C16H4Cl4N4 in P-1, at 4 GPa
functional: MACE-MPA-0+D3(BJ) (machine-learned potential)
remark: doubtful: it relaxed to a cell whose proportions differ from the given one's by over 8%
average volume per atom: 11.0 Å3/atom
measured: C16H4Cl4N4 (P-1) at ambient pressure: volume = 12.89 Å³/atom (296 K, diffraction)

CrRu3 in Pm-3m
functional: vdW-DF-cx
average volume per atom: 13.1 Å3/atom

ScMn2Ge4 in I4/mmm
functional: r2SCAN
average volume per atom: 16.5 Å3/atom

Tm3PbSi in Pm-3m
functional: PET-OMat-S (machine-learned potential)
average volume per atom: 29.3 Å3/atom